Calculated properties

DFT (LDA) predicts that a freestanding sheet of ordered PtS0.5Te0.5 (#160) (2 layers) has a mean density of states in a window of roughly ±0.2 eV centred on EF of 0.516 states/eV per atom.
DFT-PBEsol predicts that hexagonal-diamond Ge (#194) has a mean atomic volume of 23 Å^3/atom. Experiment gives Ge (Fd-3m) a volume of 22.63 Å³/atom (diffraction).
DFT-PBE gives the AlBAsSb(11-20) surface (#160) (3.9 Å film) a computed Eg of 1.1 eV.
DFT (r2SCAN) gives ordered Zr0.75Ti0.25Se2 (#25) (remark: doubtful: it includes the strain energy of another functional's geometry) an E_f of -1.4 eV/atom.
DFT-PBEsol predicts that zinc-site magnesium (Mg_{Zn}) in ordered Cd0.5Zn0.5O (#156) (11.1% Mg) has a computed occupied-unoccupied gap of 0.047 eV.
DFT-PBEsol gives the CoSr2H6(111) surface (#225) (12.9 Å film) (remark: doubtful: it includes the strain energy of another functional's geometry) a surface energy of 0.6 J/m^2.
DFT (LDA) predicts that Zn substituting for Ni in NiSi (Pmmn) (under +0.75% of biaxial strain in the (001) plane, 6.25% Zn) has a mean density of states in a window of roughly ±0.4 eV centred on EF of 0.355 states/eV per atom.
DFT (LDA) predicts that a freestanding sheet of MoSeTe (remark: doubtful) has a CBM depth below vacuum of 4.4 eV.
DFT-PBE predicts that a neutral gallium antisite on the sulfur site (Ga_{S}) in a sheet of GaS (36-atom cell) has a vacuum work function of 5.1 eV.
DFT-PBEsol gives the (11-20) surface of LiInTe2 (P3m1) (4.5 Å film) a CBM depth below vacuum of 3.7 eV.
DFT (LDA) gives CsTlBr3 (Pm-3m) a mean atomic volume of 36 Å^3/atom.
DFT (LDA) predicts that Ga2Al3P3As2 (Imm2) (remark: doubtful: it includes the strain energy of another functional's geometry) has an E_f of -0.5 eV/atom.
DFT-PBE predicts that the ZrO2(100) surface (#29) (7.9 Å film) has a valence band maximum below the vacuum level of 7.5 eV.
DFT (LDA) predicts that ordered Al0.6In0.2Ga0.2P0.6As0.4 (#6) (remark: doubtful: it includes the strain energy of another functional's geometry) has an E_f of -0.4 eV/atom.
PBE+D3(BJ) predicts that a neutral sulfur antisite on the tin site (S_{Sn}) in SnTiS3Se (#156) (24-atom cell) has a mean outward relaxation of the nearest neighbours around the defect of -0.099 Å and a max. displacement of host atoms of 0.106 Å.
DFT-PBE gives MoHfAs2 (#44) a mean density of states in a window of roughly ±0.4 eV centred on EF of 0.276 states/eV per atom.
DFT-PBEsol gives the (0001) surface of TaMo4 (R-3m) (4.6 Å film) a vacuum work function of 3.9 eV.
DFT (LDA) predicts that Al6As4SbP (#21) has a computed max. energy gap near EF of 1.077 eV and a computed occupied-unoccupied gap of 1.077 eV.
DFT-PBEsol gives the (110) surface of Sc2ZnAl (Fm-3m) (7.1 Å film) a surface energy of 1.5 J/m^2.
DFT-PBEsol predicts that L10 FeNi (P4/mmm) has a mean atomic volume of 11 Å^3/atom. In the lab, it shows a volume of 11.49 Å³/atom (diffraction).
HSE06+D3(BJ) predicts that the SnMgO2(010) surface (#11) (5.3 Å film) has a computed Eg^dir of 2.324 eV.
DFT-PBE predicts that the (100) surface of CoCuSi2 (Pmn21) (10.2 Å film) has a vacuum work function of 4.6 eV.
DFT-PBE predicts that Nowotny–Juza ZnLiP has an isotropic aggregate VP of 6.044 km/s, a transverse acoustic velocity vT in polycrystalline form of 3.760 km/s and a Debye temperature (elastic) of 491.5 K.
DFT-PBE predicts that Sb substituting for N in Ga4PN3 (P-43m) (1 in 12) has an a-axis lattice constant of 4.895 Å, an average nearest-neighbor distance at the 4-coordinate dopant site of 2.528 Å and a relative variation of the volume per atom of 6.131 %.